Calculated properties

Calculations on InB₂AlN₄ (P3m1) with PET-OMAD-S (machine-learned potential) yield a lowest q = 0 optical phonon frequency ν_opt (minus sign if imaginary) of 103.0 cm⁻¹. With HSE06, we obtain for In₄Al₂As₅Sb (Cm) (+2% equibiaxial strain in (100)) a calculated Eg (direct) of 0.694 eV. Calculations on CaF2-type cobalt disilicide (-3% equibiaxial strain in (001)) with r²SCAN yield a cell volume per atom of 12.2 Å³ per atom. Experimentally, unstrained CoSi2 (Fm-3m) has a volume of 12.87 Å³/atom (diffraction). With TPSS, we obtain for AgAu₃O₈ (Amm2) an average DOS within approximately ±0.4 eV of the Fermi level of 0.282 states/eV per atom. With MACE-MPA-0 (machine-learned potential), we obtain for infinite-layer SrFeO₂ (P4/mmm) a cell volume per atom of 14.5 Å³ per atom. In experiments on it, the volume is 13.84 Å³/atom (diffraction). Calculations on NiHg (Pm3̄m) with PW91 yield an average DOS within approximately ±0.2 eV of the Fermi level of 0.602 states/eV per atom and a mean Fermi speed of 5.588 10⁵ m/s. Calculations on Mn₃Rh₂O₈ (Cmce) with PBE+U yield a lattice parameter a of 6.047 Å, a b of 13.37 Å and a cell length c of 7.403 Å. With PBE, we obtain for cubic perovskite barium titanate (-1.5% equibiaxial strain in (110)) a cell volume per atom of 12.7 Å³ per atom. In experiments on unstrained BaTiO3 (Pm-3m), the volume is 12.86 Å³/atom (diffraction).